{"formula": "gaseous Ir(C5Me5)(C2H4)", "case": "name: (ethylene)(pentamethylcyclopentadienyl)iridium", "xc": "r2SCAN-D4//ωB97X-D3(BJ)", "remark": "not checked against measurements", "VIE [eV]": 6.36, "AIE [eV]": 6.00, "vertical first electron affinity [eV]": 0.33, "adiabatic electron affinity (AEA) [eV]": 0.65, "negative-ion vertical detachment energy [eV]": 0.79}
{"formula": "zirconium disilicide (011)", "sg": "Cmcm", "case": "outer planes as cut: Si/Zr/Si2/Zr at depths of 0.0/0.2/0.7/1.2 Å, axes: 3.7 × 14.8 × 3.7 Å", "xc": "r2SCAN+rVV10//rev-vdW-DF2", "remark": "not checked against measurements; the surface reconstructs far from this termination", "γ_surf [J/m²]": 2.18}
{"formula": "H_Si defect 2.5 Å beneath the Ni/Si-terminated (111) surface of NiSi", "case": "axes b < a < c, H sits at the side of the vacancy, whose formation is included", "xc": "RPBE on rescaled rev-vdW-DF2 geometries", "remark": "the same calculation in rev-vdW-DF2 missed its lab check on pure metals", "substitution energy (H taken from gaseous ½ H2, Si returned to solid Si) [eV]": 1.81, "segregation energy ΔE_seg referenced to a like site 4.9 Å beneath the surface (negative values favour this site) [eV]": 0.20}
{"formula": "intermediate in the aqueous oxidation of the Si-Ge bond of Si(GeH3)F2-GeH3 (a cluster model of SiGe) by HO2⁻", "case": "3 further explicit waters, etchant at 1 mol/L, multistep oxidation; at this point: adduct", "xc": "ωB97M-V/SMD//B3LYP-D4", "bond order (Wiberg) of the Si–Ge linkage to the departing fragment": 0.89, "charge of the central Si in Knizia's intrinsic atomic orbital scheme [e]": 1.26, "q_IAO(leaving Ge) [e]": 0.13, "Si–O Wiberg index for the newly created bond": 0.53}
{"formula": "Si(100)-(2×1):Cl with Cl–Si–Si–Cl dimers", "case": "Hf atom (in F4Hf; bonded to 4 F, and to Cl of the surface) of reacted HfF4 (turned into ClF4Hf (with Cl from the slab, on Si)), adsorbed at an areal density of 0.85/nm²", "xc": "PBEsol ΔSCF on r2SCAN+rVV10 geometries", "remark": "its lab check passed, but had no case like this; its calibration, in a metal, may not carry over; other products may be lower; less sure, as electrons probably drifted into a level that the hole pulls down; less sure for a transition metal in a compound", "Hf 4f7/2 binding energy (referenced to the vacuum level of the adsorbate-free surface, calibrated to one measured line) [eV]": 22.51}
{"formula": "intermetallic SrPt3Al2", "sg": "P6/mmm", "expt.": "a = 5.663, c = 3.894 Å (293 K, diffraction)", "xc": "RPBE", "remark": "the lattice has imaginary phonons at 295 K in one or more functionals", "unit cell dimension a [Å]": 5.7738, "unit-cell parameter c [Å]": 3.9594}
{"formula": "a Si dangling bond (backed by three C) near the interface of Al2O3 on 4H-SiC(0001)", "case": "0.8 Å into the 4H-SiC from interface 1, the Si face, (0001), of 4H-SiC against Al2O3, total charge +1, reaction: Si-H + H on an anion → bare Si + H2", "xc": "HSE06", "remark": "one path at one site in one model; this method missed its lab check", "energy of the initial state relative to the neutral dangling bond alone, H2 in the gas and a hole at the valence edge of 4H-SiC [eV]": -3.36, "energy of the transition state relative to the neutral dangling bond alone, H2 in the gas and a hole at the valence edge of 4H-SiC [eV]": -1.70, "energy of the final state relative to the neutral dangling bond alone, H2 in the gas and a hole at the valence edge of 4H-SiC [eV]": -1.74}
{"formula": "the reaction Mo(NO)* → Mo* + NO* on Mo(321)", "xc": "harmonic transition-state theory on r2SCAN+rVV10//rev-vdW-DF2", "remark": "the same calculation in rev-vdW-DF2 missed its lab check on barriers; a ligand is bound by another atom than usual", "log₁₀ of the forward rate constant kf (s⁻¹) at 200 °C": 6.5, "log₁₀ of the forward rate constant kf (s⁻¹) at 300 °C": 7.7, "log₁₀ of the forward rate constant kf (s⁻¹) at 400 °C": 8.5}
{"formula": "P-4m2 phase of Si3Ge with tin substituted for 3.12% of its germanium atoms (3.8×10²⁰ dopants per cm³)", "case": "atomically ordered alloy, neutral dopants on a regular lattice, r2SCAN cell of the dopant-free crystal, SOC off", "xc": "HSE06 on r2SCAN geometries", "remark": "not checked against measurements", "free carriers per dopant in the host bands": 0.00, "theoretical Eg (undoped host) [eV]": 0.905, "energy separation of filled and empty bands in the doped crystal at the calculated k-points [eV]": 0.885}
{"formula": "low-density a-InGaZnO4 (ρ = 4.75 g/cm³)", "case": "In atom (bonded to 5 O; 3.19 Å from the defect) at interstitial H (charge +1; as a hydroxyl; nearest metals Ga at 2.4 Å, Zn at 2.6 Å, Ga at 3.2 Å, In at 3.2 Å and Ga at 3.4 Å)", "xc": "r2SCAN", "remark": "such values missed their lab check, which had only other elements; a learned potential made the glass; includes a lasting rearrangement of the glass", "indium-115 quadrupolar coupling C_Q [MHz]": 310, "η (EFG)": 0.28}
{"formula": "amorphous mixed oxide of indium, gallium and zinc in the atomic proportions 5:1:3", "case": "O atom (neighbours Ga at 1.83 Å (which has 4 O), Zn at 1.95 Å (4 O), Zn at 2.03 Å (5 O), In at 2.19 Å (5 O); 3.55 Å from the defect) at interstitial H (charge -1; as H on metal; nearest metals Zn at 1.7 Å, In at 1.9 Å, In at 2.9 Å, Zn at 3.1 Å and In at 3.5 Å)", "xc": "LAK ΔSCF on r2SCAN geometries", "remark": "not checked against measurements; a learned potential made the glass; usually not the lowest form at this charge; includes a lasting rearrangement of the glass; without the cell's charged background, about 0.2 eV higher per unit of positive charge", "O 1s core-level binding energy shift relative to the O average in the defect-free film [eV]": 0.41}
{"formula": "GeF(OH)2⁻ + OH channel of dissociative attachment to GeF(OH)3 in the gas phase", "xc": "PBE0-D3(BJ)//ωB97X-D3(BJ)", "remark": "not checked against measurements", "thermodynamic threshold (T = 0 K) [eV]": 1.51}
{"formula": "second intermediate that forms as H3PO4 cleaves the Si–N bond of an aqueous Si(NH2)2F-NHSiH3 cluster representing silicon nitride", "case": "6 further explicit waters, etchant at 1 mol/L, associative path; at this point: adduct", "xc": "B3LYP-D4/C-PCM", "internuclear distance of the scissile Si–N bond to the leaving group [Å]": 1.711, "Si–O bond distance (new bond) [Å]": 1.657, "bond angle between the newly attached and departing groups [°]": 119}
{"formula": "amorphous In-Ga-Zn oxide (In:Ga:Zn = 4:2:3)", "case": "O atom (bonded to 2 In and 2 Ga; 2.85 Å from the defect) at an O vacancy holding one H (charge -1; as H on metal; the missing O was bonded to 3 In and 1 Zn; nearest metals In at 2.2 Å, In at 2.2 Å, Zn at 2.3 Å, In at 2.3 Å and Ga at 3.2 Å)", "xc": "r2SCAN", "remark": "such values missed their lab check; a learned potential made the glass; it may ionize in a larger cell; metals trap two of the electrons, and in HSE06 such forms are almost never as stable as charge +1", "¹⁷O C_Q [MHz]": 3.04, "η (EFG)": 0.36}
{"formula": "zinc-blende AlAs", "sg": "F-43m", "case": "Nb on Al's site", "xc": "r2SCAN with HSE06 band edges", "remark": "such peaks were too low in GaN", "peak emission energy Eem for electron capture at charge +1 (if radiative) [eV]": 1.15}
{"formula": "an isolated pair of neutral Nb and Te atoms", "case": "lowest electronic state found, spin-unrestricted", "xc": "scalar-relativistic r2SCAN", "spin-squared expectation value ⟨S²⟩ at 1.4 Å": 3.77, "spin-squared expectation value ⟨S²⟩ at 1.5 Å": 3.78, "spin-squared expectation value ⟨S²⟩ at 1.6 Å": 3.77, "spin-squared expectation value ⟨S²⟩ at 1.8 Å": 3.78, "spin-squared expectation value ⟨S²⟩ at 2 Å": 3.80, "spin-squared expectation value ⟨S²⟩ at 2.2 Å": 3.84}
{"formula": "copper", "sg": "Fm-3m", "case": "uniaxial deformation normal to the (110) planes, Poisson effect suppressed", "xc": "RPBE", "remark": "past the first instability in r2SCAN", "true stress in tension at 33% strain [GPa]": 17.1, "true stress in tension at 33.8% strain [GPa]": 17.1, "true stress in tension at 34.5% strain [GPa]": 17.1, "true stress in tension at 35.2% strain [GPa]": 17.1, "true stress in tension at 36% strain [GPa]": 17.2, "true stress in tension at 36.8% strain [GPa]": 17.2}
{"formula": "CsCl-type NiAl(110) / one sheet of 2H-MoS2 / CsCl-type NiAl(110) junction", "case": "listed from the bottom up, matched at 9:12:9 surface cells, strained by up to 1.7%, each crystal's close-packed rows turned from the last one's by 14° then 14°, taking the sheet's zigzag rows", "xc": "PBEsol + Landauer transport", "remark": "the same calculation in r2SCAN missed its lab check on sharp joins of pure metals; an idealized interface", "RA [fΩ m²]": 2.84, "electron reflection coefficient R (mean) [%]": 74.5, "ballistic Landauer conductance per unit area [×10¹⁵ S/m²]": 0.2628}
{"formula": "the gas-phase dissociative electron attachment e⁻ + SrCl2 → SrCl⁻ + Cl", "xc": "B2GP-PLYP-D3(BJ)//ωB97X-D3(BJ)", "remark": "not checked against measurements", "thermodynamic threshold (T = 0 K) [eV]": 3.66}
{"formula": "bare MgO(100)", "case": "surface Mg atom (bonded to H and 5 O; 0.1 Å above the adsorbate-free surface's top heavy atom; one of 3 alike) beside reacted trisilylamine (rearranged), coverage 0.71 per nm²", "xc": "PBEsol ΔSCF on r2SCAN+rVV10 geometries", "remark": "its lab check passed, but had no case like this; other products may be lower", "ΔEB(Mg 2p3/2) relative to the substrate line [eV]": 0.40}
{"formula": "gas-phase dissociative ionization e⁻ + Sn(dmamp)2 → Sn(dmamp) + dmamp⁺ (rearranged) + 2 e⁻", "case": "dmamp: 1-dimethylamino-2-methyl-2-propoxo", "xc": "ωB97M-V//ωB97X-D3(BJ)", "remark": "not checked against measurements", "thermodynamic threshold (T = 0 K) [eV]": 8.73}
{"formula": "bare monoclinic HfO2(001)", "case": "surface Hf atom (bonded to 6 O, and to O of the adsorbate; 1.2 Å below the adsorbate-free surface's top heavy atom) beside intact adsorbed acetic acid, coverage 0.95 per nm²", "xc": "PBEsol ΔSCF on r2SCAN+rVV10 geometries", "remark": "its lab check passed, but had no case like this; the surface is metastable, as it has a lower form; its calibration, in a metal, may not carry over; at best metastable, as a reacted form is lower; a bond of the surface opens; less sure for a transition metal in a compound", "Hf 4f7/2 binding energy (referenced to the vacuum level of the adsorbate-free surface, calibrated to one measured line) [eV]": 21.87}
{"formula": "clean GaAs(110)", "case": "Zn atom (in C2H5Zn; bonded to C, and to As of the surface) of reacted ZnEt2 (split into C2H5Zn (on As) and C2H5 (on Ga)), adsorbed at an areal density of 0.74/nm²", "xc": "r2SCAN ΔSCF on r2SCAN+rVV10 geometries", "remark": "its lab check passed, but had no case like this; its calibration, in a metal, may not carry over; other products may be lower", "Zn 2p3/2 binding energy (referenced to the vacuum level of the adsorbate-free surface, calibrated to one measured line) [eV]": 1027.39}
{"formula": "amorphous mixed oxide of indium, gallium and zinc in the atomic proportions 1:2:1", "case": "Ga atom (bonded to 4 O; 2.66 Å from the defect) at an O vacancy holding one H (charge -1; as H on metal; the missing O was bonded to 1 In and 2 Ga; nearest metals Ga at 1.9 Å, In at 2.5 Å, Ga at 2.7 Å, In at 3.0 Å and In at 3.6 Å)", "xc": "LAK on r2SCAN geometries", "remark": "such values missed their lab check; a learned potential made the glass; metals trap two of the electrons, and in HSE06 such forms are almost never as stable as charge +1; includes a lasting rearrangement of the glass", "⁷¹Ga quadrupolar coupling constant C_Q [MHz]": -30.1}